[DFT-PBEsol] PbMnWO₆ (space group #149), spins parallel: average volume per atom = 13 Å3/atom
[DFT-r2SCAN] MgLiCuSiSTe₃ (space group #1): average volume per atom = 26 Å3/atom
[rev-vdW-DF2] AuGaSeTe (space group #187): average volume per atom = 29 Å3/atom
[DFT-PBEsol] LiAlHf₂O₆ (space group #25): average volume per atom = 13 Å3/atom
[DFT-PBEsol] Sr₃Sc₂TiO₉ (space group #164): average volume per atom = 13 Å3/atom
[PET-OMAD-S+D3(BJ) (machine-learned potential)] NbNO2F6 (space group C2/m), at 0.5 GPa: average volume per atom = 14 Å3/atom
[DFT-PBEsol] Sr₂UP₂O₁₀ (space group #12): average volume per atom = 14 Å3/atom
[vdW-DF2] LaNiCd (space group #189): average volume per atom = 25 Å3/atom
[DFT-r2SCAN] ordered In₀.₅Ga₀.₃₇₅Al₀.₁₂₅As (space group #115): average volume per atom = 26 Å3/atom
[DFT-HSE06] ordered Mg₀.₆Hg₀.₄S₀.₈Te₀.₂ (space group #44): average volume per atom = 26 Å3/atom
[SevenNet-l3i5 (machine-learned potential)] Pt₂PdFe₃ (space group #156): average volume per atom = 14 Å3/atom
[rVV10] Si₄H₈N₂S₂ (space group #15): average volume per atom = 14 Å3/atom
[DFT-PBEsol] K2Na3Br5 (space group C2/m): average volume per atom = 30 Å3/atom
[DFT-r2SCAN] Rh₂CoPtAl₄ (space group #166), -2% biaxial strain in the (0001) plane (remark: doubtful): average volume per atom = 13 Å3/atom
[SCAN+rVV10] BiAs2Te3 (space group P-3m1): average volume per atom = 28 Å3/atom
[DFT-PBEsol] ordered SrTa₀.₅Nb₀.₅NO₂ (space group #103), at 2.5 GPa: average volume per atom = 13 Å3/atom
[GFN1-xTB (tight binding)] SiGe₄C₃ (space group #121), +1.5% biaxial strain in the (100) plane: average volume per atom = 15 Å3/atom
[PET-MAD-S 1.6 (machine-learned potential)] Pd4Ag5 (space group Immm), +1.5% biaxial strain in the (100) plane: average volume per atom = 16 Å3/atom
[MS-PBEl] Pb₂Cd₃SnS₆ (space group #156): average volume per atom = 23 Å3/atom
[DFT-PBEsol] Co₄Ga (space group #87), -2.4% biaxial strain in the (001) plane: average volume per atom = 11 Å3/atom
[rev-vdW-DF2] HfSn3S6Se2 (space group P3m1), +1.5% biaxial strain in the (10-10) plane: average volume per atom = 24 Å3/atom
[DFT-r2SCAN] Zn₃Mg₃Se₅Te (space group #12): average volume per atom = 21 Å3/atom
[PET-OMAD-S+D3(BJ) (machine-learned potential)] C₁₀H₁₈Br₂N₄S₂Sn (space group #2): average volume per atom = 11 Å3/atom [measured: volume = 11.75 Å³/atom (293 K, diffraction)]
[DFT-r2SCAN] ScIrCoGe (space group #216), at 15 GPa: average volume per atom = 13 Å3/atom